Computed values

[rev-vdW-DF2] Cu1 Pt1 Sc1 Sn1 in F4̄3m, no. 216: formation energy from the elements = -0.60 eV/atom
[DFT (PBEsol)] Fe2TaGe in Fm-3m: average DOS within approximately ±0.2 eV of the Fermi level = 0.675 states/eV per atom, mean Fermi speed = 1.540 10⁵ m/s, spin polarization near the Fermi level = 98.12 %, largest local spin magnetic moment μ_spin = 0.590 μB
[r2SCAN meta-GGA] Cu3 Li1 Te4 Ti1 in P4̄3m, no. 215: calculated bandgap = 1.19 eV [experimental value: band gap 1.34 eV (powder, diffuse reflectance)]
[DFT (PBEsol)] Hf1 O6 Sn2 in P3̄1m, no. 162: calculated bandgap = 2.87 eV
[r2SCAN meta-GGA] S1 Te6 Zn7 in R3̄m, no. 166: density = 6.649 g/cm^3, mean distance to the closest neighbouring atom = 2.795 angstrom, lattice parameter along the a axis = 3.959 angstrom, lattice constant c = 69.30 angstrom, Zn-site bond length averaged over the 6 nearest neighbours = 2.821 angstrom
[r2SCAN meta-GGA] α-zinc pyrovanadate, -0.5% uniaxial deformation along [001]: distance from zinc to the furthest atom in its first coordination sphere = 2.084 angstrom, average transverse strain = 0.145 %
[rev-vdW-DF2] As4Se7 in P-1 (remark: doubtful: it includes the strain energy of another functional's geometry): formation energy from the elements = 0.06 eV/atom
[PET-OMat-S (machine-learned potential)] Y2BiO2 in I4/mmm, +4.5% uniaxial strain along [100], other dimensions held: lowest zone-center optical phonon frequency (negative if imaginary) = 49.59 cm⁻¹
[rVV10] InSe in C2/m, -1.5% biaxial strain in the (100) plane (remark: doubtful: it relaxed to a cell whose proportions differ from the given one's by over 8%): volume = 27.3 Å³/atom
[DFT (PBEsol)] Ca2Zn2Al in Immm: volume = 22.3 Å³/atom
[DFT (PBEsol)] Pb3HgS4 in P4/mmm: stiffness matrix element C33 = 139.4 GPa, stiffness matrix element C44 = 16.50 GPa, Poisson's ratio (Voigt–Reuss–Hill average) = 0.303, longitudinal wave velocity of the polycrystalline aggregate = 3.470 km/s, S-wave velocity of the polycrystalline material = 1.846 km/s, elastic Debye temperature θD = 211.6 K
[PET-OMAD-S (machine-learned potential)] Ag2 Cu1 Zr1 in I4̄m2, no. 119: K0 = 124 GPa
[r2SCAN meta-GGA] Hg7 S3 Se1 Te3 in R3m, no. 160, lattice fixed to that of Cd₇S₃SeTe₃ (remark: without LO-TO splitting): maximum zone-center phonon frequency (no LO-TO splitting) = 270 cm⁻¹
[DFT (PBEsol)] lanthanum oxytelluride in I4/mmm, no. 139: volume = 21.6 Å³/atom [experimental value: volume 22.13 Å³/atom (diffraction)]
[r2SCAN meta-GGA] Sc3In2AlN6 in P2/m: S-wave velocity of the polycrystalline material = 4.906 km/s, elastic Debye temperature θD = 719.2 K
[HSE06 hybrid DFT] Al8 La1 Zn3 in P3m1, no. 156 (remark: doubtful: it includes the strain energy of another functional's geometry): formation energy from the elements = 0.01 eV/atom